Computed values

In experiments on AgCuS (Cmcm), the volume is 18.00 Å³/atom (diffraction). When AgCuS in Cmcm is calculated with DFT (PBE), the volume is 18.9 Å³/atom.

When neutral antisite Ti on the Si sublattice (site 3 of 4) in TiTaSi4 in Amm2 (supercell of 30 atoms) is calculated with rev-vdW-DF2, the density of states within about 0.4 eV of the Fermi level is 0.420 states/eV per atom.